Computed values

Calculations on 1T-HfS$_{2}$ (space group P$\bar{3}$m1, no. 164) (P = 4 GPa) with HSE06+D3 yield a calculated energy gap of 1.39 eV. Measurements on HfS2 (CdI2-type layered hexagonal, P-3m1) at ambient pressure find a band gap of 2.01 eV (single crystal, 300 K, optical absorption). With r2SCAN meta-GGA, we obtain for ferroelectric orthorhombic ZrO$_{2}$ a calculated energy gap of 4.40 eV. In experiments on ZrO2 (phase not stated), the band gap is 5.7 eV (approximate).